Simulation summary

formula & space group & theory & B0 [GPa] & expt. \\
\hline
Sc₅Rh₄Cu & P4/mmm & SevenNet-0 (machine-learned potential) & 138 & - \\
CaAu4Bi4 & I4/m & PET-OMat-S (machine-learned potential) & 41 & - \\
Ba3O & Cmme & HSE06 hybrid DFT & 9 & - \\
ordered Sc₂GeTe₀.₂₅Se₀.₇₅ & R3̄m & PET-OMat-S (machine-learned potential) & 69 & - \\
Cd₂InTaO₆ & R3 & PET-OMat-S (machine-learned potential) & 151 & - \\
MgSc2Ni & P4/mmm & PET-OMat-S (machine-learned potential) & 62 & - \\
L12 LaSn₃ & Pm3̄m & DFT (PBEsol) & 63 & bulk modulus 51.5 GPa (295 K, from elastic constants of the neutron phonon dispersion) \\
Ta3NbRu2 & C2/m & MACE-MPA-0 (machine-learned potential) & 263 & - \\